First-principles data

compound	space group	case	method	remark	result	lab value
nickel	-	+2.4% biaxial strain parallel to (111)	CHGNet 0.3.0 (machine-learned potential)	-	V/N 11 Å3/atom	unstrained Ni (Fm-3m): volume = 10.94 Å³/atom (293 K, diffraction)
Li2PdP2O7	Imma, #74	-	HSE06@PBE	-	calculated minimum direct band gap 2.717 eV	-
GdPtPdAs2	P4/nmm, #129	-	PBE+U	-	formation energy per atom -0.8 eV per atom	-
ordered W0.5Mo0.5	Cmme, #67	-	MACE-MPA-0 (machine-learned potential)	without LO-TO splitting	ω_max(Γ) 233 cm^-1	-
silicon(IV) oxide	C2, #5	-	DFT-PBEsol	-	minimum first-shell distance around O 1.620 Å; longest O–neighbour distance in the first coordination sphere 1.652 Å	-
Heusler MnCu2In	-	-	MACE-MPA-0 (machine-learned potential)	-	formation energy per atom 0.1 eV per atom	-
zinc-blende ZnS	F-43m	-	DFT-PBE	-	density ρ 4.003 g/cm3; average nearest-neighbor distance 2.359 Å; lattice constant a 5.448 Å; avg. NN distance at the S site (4 neighbors) 2.359 Å	density = 4.087 g/cm³ (cubic (-43m), single crystal), a = 5.43 Å (zinc blende)
CdZn2S3	P63mc, #186	-	DFT-r2SCAN	-	Hill shear modulus 26.49 GPa; Hill Young's modulus EH 70.58 GPa; elastic tensor component C11 103.9 GPa; elastic tensor component C12 52.43 GPa; elastic tensor component C13 45.70 GPa	-
Sr2MnVO6	P4/mmm, #123	-	DFT-PBEsol	-	density of states within about 0.2 eV of the Fermi energy 0.216 states/eV per atom; spin polarisation near the Fermi level -26.17 %; Hill shear modulus 115.5 GPa; Hill Young's modulus EH 284.7 GPa; maximum site-projected spin moment 2.424 μ_B	-
zinc orthosilicate-II	-	+3.6% [001] uniaxial strain, lateral dimensions fixed	DFT-PBE	-	electron effective mass m* 0.32 m_0	-
GaB3N2As2	Pmm2, #25	-	DFT (LDA)	-	V/N 13 Å3/atom	-
ordered Hf0.75Zr0.25C	Cmmm, #65	+3% strain applied along the [100] axis	DFT-PBEsol	-	V/N 13 Å3/atom	-
PtNi3SiGe3	Pm, #6	-	DFT-PBE	-	minimum first-shell distance around Pt 2.459 Å; longest Pt–neighbour distance in the first coordination sphere 2.880 Å	-
Si2GeSb4	P21/m, #11	-	DFT-PBEsol	-	density ρ 4.646 g/cm3; average nearest-neighbor distance 2.640 Å; lattice constant a 10.86 Å; cell length b 4.033 Å; c lattice constant 10.89 Å; conventional unit-cell parameter β 112.6 degrees	-
Hf2Nb	P-3m1, #164	-	DFT-PBEsol	-	density of states within about 0.2 eV of the Fermi energy 0.973 states/eV per atom	-
Ta5Nb2Ru7	P4/mmm, #123	-	DFT-PBEsol	-	calculated band gap 0.0 eV	-
PbCdSTe	R3m, #160	-	DFT-PBE	-	harmonic mean of the directional hole effective masses 0.435 m_0; Hill shear modulus 16.12 GPa; Hill Young's modulus EH 42.88 GPa; elastic tensor component C11 75.33 GPa; elastic tensor component C12 37.00 GPa	-
ordered Hg0.5Cd0.5Se	P3m1, #156	-	PET-OMAD-S (machine-learned potential)	-	Hill shear modulus 13.35 GPa; Hill Young's modulus EH 36.82 GPa; elastic tensor component C11 69.40 GPa; elastic tensor component C12 45.25 GPa; elastic tensor component C13 36.39 GPa; elastic tensor component C33 80.45 GPa	-
Pb4C3Ge	Amm2, #38	-3% biaxial strain parallel to (010)	LAK	-	density of states within about 0.2 eV of the Fermi energy 0.174 states/eV per atom	-
Ni6BSi2	P-62m, #189	+1.6% [0001] uniaxial strain, lateral dimensions fixed	DFT-PBE	-	calculated band gap 0.0 eV	-
PtPdSi	P-62m, #189	-0.5% biaxial strain parallel to (0001)	DFT-PBE	-	calculated band gap 0.0 eV	-
ordered W0.25Mo0.75Te2	Pmm2, #25	+1% biaxial strain parallel to (010)	HSE06@PBE	-	calculated minimum direct band gap 1.285 eV	-
W2ReO9	Cmmm, #65	+1.5% strain applied along the [100] axis	DFT (LDA)	-	V/N 13 Å3/atom	-
Nb2WMoS8	Pmm2, #25	+1% strain applied along the [100] axis	GFN1-xTB (tight binding)	doubtful: this method may have relaxed the cell to another structure than the given one	density of states within about 0.4 eV of the Fermi energy 0.568 states/eV per atom; strain-induced change in total energy 0.730 meV atom⁻¹; uniaxial stress σ (positive in tension) 1.193 GPa	-